DFT results

Calculations on the (110) surface of B2 NiAl (Pm-3m) (10.2 Å film) with PBE yield a density of states N(E) averaged over approximately E_F ± 0.2 eV of 0.511 states/eV per atom.

With SCAN, we obtain for a Hg dopant on a Zn site in CsCl-type ZnY (substituted fraction x = 1/16) (remark: doubtful: it includes the strain energy of another functional's geometry) a substitution energy of -0.71 eV.

Calculations on a neutral Ta self-interstitial in ordered Ta₀.₅Nb₀.₅SiC₂ (P3m1) (32-atom supercell) with PBE yield a density of states N(E) averaged over approximately E_F ± 0.4 eV of 0.294 states/eV per atom.

With PBEsol, we obtain for a (110)-cut slab of tantalum carbide (film thickness ~9 Å) a density of states N(E) averaged over approximately E_F ± 0.2 eV of 0.379 states/eV per atom.

With PBE, we obtain for a (100)-oriented surface of AlB₂N₃ (Imm2) (slab thickness = 4.1 Å) a surface energy of 2.01 J/m².

With PBE, we obtain for a substitutional P dopant (site 2 of 2) in R8 germanium (substituted fraction x = 1/32) a density of states N(E) averaged over approximately E_F ± 0.4 eV of 0.194 states/eV per atom.

Calculations on Ga₃In₂Y₃N₈ (Cm) with PBEsol yield a heat of formation of -0.62 eV atom⁻¹.

With HSE06@PBE, we obtain for a (110)-oriented surface of aluminum nitride (F4̄3m) (slab thickness = 7.8 Å) a theoretical band-gap energy of 3.53 eV. In experiments on bulk AlN (zincblende, F-43m), the band gap is 5.4 eV (0 K).

With PBE, we obtain for a (001)-oriented surface of CoIrSi₂ (P2₁) (slab thickness = 13.9 Å) a surface energy of 1.49 J/m².

Calculations on ordered W₀.₅Mo₀.₅InAs (C2/m) with PET-OMat-S (machine-learned potential) yield a cell volume per atom of 18.3 Å^3/atom.

With MACE-MPA-0 (machine-learned potential), we obtain for a (112̄0)-oriented surface of InYTeSe (R3m) (slab thickness = 6.3 Å) a surface energy of 0.56 J/m².

With PBE0, we obtain for a (100)-oriented surface of scandium phosphate (I4̄) (slab thickness = 8.6 Å) an EA of 3.34 eV.

With PBEsol, we obtain for the (100) surface of Cd5Se2Te3 (I-4m2) (4.5 Å film) a surface energy of 0.25 J/m².

With HSE06, we obtain for a neutral Ge-on-Si antisite (site 2 of 5) in ordered Ge₀.₃₇₅Si₀.₆₂₅ (Cm) (32-atom supercell) a theoretical max. energy gap near E_F of 1.127 eV and a theoretical HOMO-LUMO gap of 1.127 eV.

Calculations on a (112̄0)-oriented surface of LiNbO3-type lithium tantalate (slab thickness = 10.2 Å) with CHGNet 0.3.0 (machine-learned potential) yield a surface energy of 0.95 J/m².

With PBE, we obtain for a (001)-oriented surface of rutile tin dioxide (P4₂/mnm) (slab thickness = 8.0 Å) a valence band maximum below the vacuum level of 6.43 eV. In the lab, SnO2 (rutile, P42/mnm) shows an ionisation energy of 8.5 eV.